Computed values

DFT-PBEsol run on ScAlO3 (R3m) finished: compression modulus = 206 GPa; vs measured: ScAlO3 (orthorhombic perovskite, Pnma): bulk modulus 218 GPa (298 K)
DFT-PBEsol run on ordered YTa0.5Nb0.5O4 (P-4m2) finished: unit-cell edge length a = 3.990 Å, unit-cell edge length c = 10.97 Å, theoretical density = 5.513 g/cm³, ⟨d_NN⟩ = 2.009 Å, minimum first-shell distance around O = 1.957 Å, longest O–neighbour distance in the first coordination sphere = 2.143 Å
DFT-PBE run on chalcopyrite AgGaSe2 finished: V/N = 25.8 Å3/atom; vs measured: volume 24.26 Å³/atom (diffraction)
PET-OMat-S (machine-learned potential) run on TiCo2Hg (Fm-3m) finished: compression modulus = 155 GPa
DFT-PBEsol run on Fe3Co2Ni7 (P-4m2), +2.4% biaxial strain in the (001) plane, other dimensions held finished: net spin moment = 1.34 Bohr magnetons per atom
DFT-PBE run on FeGe2 (Fmmm), -1% biaxial strain in the (110) plane finished: net spin moment = 0.00 Bohr magnetons per atom
PBEsol+D3(BJ) run on Bi5SbTe9, sheet, +0.5% biaxial strain in its plane finished: hole effective mass m_h* harmonically averaged over directions = 1.443 mₑ
MACE-MPA-0 (machine-learned potential) run on In3PAsSb (P3m1), +1.5% shear strain between [1-100] and [0001] finished: ΔE vs. the undeformed cell = 0.346 meV/atom, shear stress component = 0.241 GPa
SevenNet-l3i5 (machine-learned potential) run on AlIn5N6 (P31m) finished: V/N = 15.1 Å3/atom
PET-OMat-S (machine-learned potential) run on YInGa2N4 (Cm) finished: E_f = -0.34 eV/atom
DFT-PBEsol run on ReSTe, 2D sheet finished: ⟨d_NN⟩ = 2.497 Å, vertical height h between the lowest and highest atoms = 3.550 Å, unit-cell edge length a = 3.196 Å, average distance from the Re site to its 6 nearest neighbors = 2.571 Å
DFT-PBE run on TiSnO (P3m1) finished: density of states within about 0.2 eV of the Fermi energy = 0.491 states/eV per atom, Fermi velocity averaged over the Fermi surface = 3.897 10⁵ m/s
DFT-PBEsol run on AgInI2 (I4/mcm), +1% biaxial strain in the (110) plane finished: ΔE vs. the undeformed cell = 0.762 meV/atom, ⟨σ_∥⟩ (tension positive) = 0.391 GPa
HSE06@PBE run on ordered InSe0.5S0.5 (Pm), -1% uniaxial strain along [100] finished: calculated energy gap = 1.24 eV
MACE-MPA-0 (machine-learned potential) run on Mg2ScTa (Pmm2) finished: V/N = 20.6 Å3/atom
DFT-PBE run on spinel Sn3N4 (Fd-3m), +5.4% shear strain between [110] and [001] (remark: doubtful: the gap is so narrow that the bands may be crossed or inverted) finished: calculated lowest direct bandgap = 0.059 eV; vs measured: unstrained Sn3N4 (γ, spinel, Fd-3m): band gap 1.55 eV
vdW-DF-cx run on β-FeB (Pnma) (remark: doubtful: it includes the strain energy of another functional's geometry) finished: E_f = -0.14 eV/atom; vs measured: formation enthalpy -71.2 kJ/mol (orthorhombic)
PET-MAD-S 1.6 (machine-learned potential) run on K2TaSbO6 (P4/mmm) finished: V/N = 12.6 Å3/atom
DFT-PBE run on Sb2VFeO6 (R3) (remark: not the ground state) finished: calculated energy gap = 0.00 eV
PBE+U run on Cs2Ni2O3 (P2_1/c) finished: largest atomic spin magnetic moment = 1.560 μB
DFT-PBEsol run on Mn2SeTe (P-6m2) finished: largest atomic spin magnetic moment = 3.883 μB
HSEsol run on ordered Sc0.25Ga0.25Al0.5N (Cm), at 10 GPa finished: calculated energy gap = 4.49 eV
PET-OMat-S (machine-learned potential) run on TiNbMo2O10 (P4mm) finished: c44 = 35.86 GPa, polycrystalline Poisson's ratio ν (Hill average) = 0.254, longitudinal wave velocity of the polycrystalline aggregate = 5.223 km/s, transverse acoustic velocity v_T in polycrystalline form = 3.000 km/s, θ_D^el = 406.2 K
DFT-r2SCAN run on fluorite-type LuH2 (Fm-3m), +1% biaxial strain in the (111) plane finished: calculated energy gap = 0.00 eV; vs measured: unstrained LuH2 (cubic fluorite, Fm-3m): band gap 0 eV (metallic, no gap)